First-principles data

crystal & symmetry & system & functional & remark & result & observed \\
\hline
CdSe & Fm-3m & - & PET-OMat-S (machine-learned potential) & - & volume per atom 23.7 A^3/atom & CdSe (P63mc): volume = 28.05 Å³/atom (diffraction) \\
hexagonal lithium phosphide & - & - & SevenNet-l3i5+D3(BJ) (machine-learned potential) & - & volume per atom 13.8 A^3/atom & volume = 14.63 Å³/atom (167 K, diffraction) \\
Hf$_{3}$S$_{6}$Se$_{2}$Sn & C2/m, No. 12 & - & revPBE & doubtful: it includes the strain energy of another functional's geometry & Sn$_{2}$SeS$_{3}$–Hf$_{2}$SeS$_{3}$ mixing energy (P$\bar{3}$m1 endmembers as reference) 37.62 meV per atom & - \\
calcium orthoplumbate & Pbam, No. 55 & - & r2SCAN+rVV10 & - & calculated band gap 1.94 eV & band gap = 2.94 eV (orthorhombic, powder) \\
Al2InGaO6 & R3 & Zn substituting for Ga, 1 in 4 & SevenNet-0 (machine-learned potential) & - & substitution energy E$_{sub}$ 2.20 eV & - \\
Co$_{3}$TaTi$_{2}$ & Cm, No. 8 & - & DFT (PBEsol) & - & average DOS within approximately ±0.4 eV of the Fermi level 0.993 states/eV per atom & - \\
GaAlPSb & R3m & - & PET-OMat-S (machine-learned potential) & - & B$_{0}$ 58 GPa & - \\
GeSSeSn & Pmc2$_{1}$, No. 26 & - & DFT (PBE) & doubtful: it includes the strain energy of another functional's geometry & formation enthalpy -0.32 eV per atom & - \\
Ag$_{5}$CoPd$_{3}$Sn$_{3}$ & P3m1, No. 156 & - & MACE-MPA-0 (machine-learned potential) & - & formation enthalpy -0.10 eV per atom & - \\
(010) CoFe surface & Cmmm, No. 65 & slab thickness = 4.0 Å & DFT (PBEsol) & - & net magnetic moment μ 2.27 Bohr magnetons per atom & - \\
(110) MoSi$_{4}$W surface & Cmme, No. 67 & slab thickness = 7.8 Å & rSCAN & - & average DOS within approximately ±0.2 eV of the Fermi level 0.397 states/eV per atom & - \\
C & Fmmm & sheet, 3 layers & optB88-vdW & - & E$_{vac}$ − E$_{F}$ 4.57 eV & C (graphene): work function = 4.5 eV (monolayer, undoped) \\
(010) Mo$_{2}$Ti surface & Fmmm, No. 69 & slab thickness = 9.1 Å & PET-OMAD-S (machine-learned potential) & - & surface energy 2.52 J m⁻² & - \\
3R-molybdenum diselenide & - & nanosheet, 1 layer thick & HSE06@PBE & doubtful: the step to a band edge, which was taken from another method's bands, may not hold here & ionization energy 5.46 eV & - \\
Mg$_{3}$O$_{5}$Zn$_{2}$ & I4/mmm, No. 139 & - & MACE-MPA-0 (machine-learned potential) & - & volume per atom 9.9 A^3/atom & - \\
AgCuNiSn & Pmn2$_{1}$, No. 31 & - & PET-OMat-S (machine-learned potential) & - & lowest zone-centre optic mode frequency (negative when imaginary) 31.91 1/cm & - \\